{"formula": "tetragonal BIT", "xc": "rev-vdW-DF2", "remark": "doubtful: two programs disagree under rev-vdW-DF2", "mean electron mass [m_e]": 0.59}
{"formula": "LaAu2Si2", "sg": "P4/nmm, #129", "experiment": "LaAu2Si2 (I4/mmm): volume 19.15 Å³/atom (diffraction)", "xc": "PET-OMat-S (machine-learned potential)", "volume [Å³/atom]": 20.0}
{"formula": "WCo2", "sg": "Fd-3m", "xc": "PET-OMat-S (machine-learned potential)", "longitudinal speed of sound in a polycrystal [km/s]": 5.307, "transverse speed of sound in a polycrystal [km/s]": 2.933, "elastic Debye temperature [K]": 425.0}
{"formula": "MoMnCoZn", "sg": "F-43m, #216", "xc": "rVV10", "theoretical band gap [eV]": 0.00}
{"formula": "Hg4Mg2SeTe5", "sg": "Cm", "xc": "N12", "remark": "doubtful: it includes the strain energy of another functional's geometry", "energy of formation [eV/atom]": -0.33}
{"formula": "Ti5WRe4", "sg": "P4/mmm, #123", "case": "pressure: 4 GPa", "xc": "r2SCAN meta-GGA", "volume [Å³/atom]": 14.9}
{"formula": "C5F2BrI2N", "sg": "P2_1/c, #14", "xc": "HSE06+D3(BJ)", "volume [Å³/atom]": 20.0}
{"formula": "CsCl-type ruthenium monoaluminide", "case": "(110) biaxial strain, ε = +0.8%", "xc": "r2SCAN meta-GGA", "density of states within about 0.2 eV of the Fermi level [states/eV per atom]": 0.760, "mean Fermi velocity [10⁵ m/s]": 5.784, "energy relative to the unstrained cell [meV/atom]": 2.271, "mean in-plane stress, positive in tension [GPa]": 3.336}
{"formula": "HgZr2Mo", "sg": "P4/mmm", "xc": "AM05", "density of states within about 0.2 eV of the Fermi level [states/eV per atom]": 0.811, "mean Fermi velocity [10⁵ m/s]": 3.718}
{"formula": "LiHf2Cl6", "sg": "P-31m, #162", "xc": "DFT (PBEsol)", "density of states within about 0.2 eV of the Fermi level [states/eV per atom]": 0.757}
{"formula": "C4H4GaI3N2", "sg": "P-1", "xc": "rVV10", "remark": "doubtful", "mean electron mass [m_e]": 5.11}
{"formula": "Ag2PF8", "sg": "C2/m, #12", "xc": "OFR2", "density of states within about 0.4 eV of the Fermi level [states/eV per atom]": 0.243}
{"formula": "Fe2NiB", "sg": "I-4, #82", "case": "ε_[001] = +0.5%, uniaxial", "xc": "HSE06 hybrid DFT", "theoretical band gap [eV]": 0.00}
{"formula": "Co4Pt5Cu", "sg": "P4/mmm", "xc": "r2SCAN meta-GGA", "elastic constant C13 [GPa]": 170.5, "elastic constant C33 [GPa]": 311.2, "elastic constant C44 [GPa]": 116.0, "largest spin moment on one atom [μB]": 2.200, "orbital moment of the most magnetic element [μB]": 0.100, "Poisson's ratio (Hill average)": 0.319}
{"formula": "Sc4Ag2CuAl", "sg": "R-3m", "xc": "HSE06 hybrid DFT", "energy of formation [eV/atom]": -0.34}
{"formula": "EuCo4P3", "sg": "P4/mmm, #123", "case": "(001) biaxial strain, ε = +2%", "xc": "SevenNet-l3i5 (machine-learned potential)", "energy relative to the unstrained cell [meV/atom]": 6.917, "mean in-plane stress, positive in tension [GPa]": 3.914}
{"formula": "KAgZn2F6", "sg": "P4/mmm, #123", "xc": "SG4", "remark": "doubtful", "hole mass (harmonic mean over directions) [m_e]": 1.228}
{"formula": "La2Sn2Ge", "sg": "Cmcm, #63", "xc": "BLYP", "remark": "doubtful: it includes the strain energy of another functional's geometry", "energy of formation [eV/atom]": -0.52}
{"formula": "C9H5N", "sg": "P-1, #2", "xc": "r2SCAN+D3(BJ)", "lattice constant a [Å]": 3.760, "lattice constant b [Å]": 8.778, "lattice constant c [Å]": 10.18, "density [g/cm³]": 1.300, "mean distance to the nearest neighbour [Å]": 1.147, "shortest distance from H to its first shell of neighbours [Å]": 1.081}
{"formula": "TaMoCN", "sg": "P3m1, #156", "case": "P3m1 chemical order, 12% hetero-pairs", "xc": "r2SCAN meta-GGA", "density of states within about 0.4 eV of the Fermi level [states/eV per atom]": 0.302}
{"formula": "Si3NbHf2N6", "sg": "P3m1, #156", "xc": "r2SCAN meta-GGA", "remark": "doubtful", "energy of formation [eV/atom]": -0.80}
{"formula": "Lu4FeZn3", "sg": "P4/mmm, #123", "case": "in the Sc4FeZn3 lattice", "xc": "r2SCAN meta-GGA", "density of states within about 0.2 eV of the Fermi level [states/eV per atom]": 0.629, "shear modulus (Hill average) [GPa]": 53.92, "Young's modulus (Hill average) [GPa]": 141.6, "elastic constant C11 [GPa]": 178.3, "elastic constant C12 [GPa]": 92.28, "elastic constant C13 [GPa]": 108.8}
{"formula": "BaSrMg2In6", "sg": "C222", "xc": "r2SCAN meta-GGA", "volume [Å³/atom]": 28.7}
{"formula": "Cu2ZnPbS4", "sg": "Ama2", "xc": "DFT (PBEsol)", "energy of formation [eV/atom]": -0.34}